First-principles data

h-BN, (0001) plane strained biaxially by -2% by GW (G₀W₀@PBE) → theoretical Eg^dir 5.323 eV [measured: BN (hexagonal layered, P63/mmc): smallest direct gap 6.36 eV (film, 300 K, photocurrent excitation spectroscopy)]
InHgAsS₃ (space group Cc, No. 9), +1.5% biaxial (001) strain at constant perpendicular cell length by HSE06@PBE → theoretical Eg^dir 1.696 eV
ordered Sn₁.₅Si₁.₅N₄ (space group Pm, No. 6), (010) plane strained biaxially by +2.4% by HSE06@PBE → theoretical Eg^dir 2.425 eV
Ge₄SSe₂Te (space group Pm, No. 6), -3% strain along [010], no Poisson relaxation by PBE0@PBE → theoretical Eg^dir 1.772 eV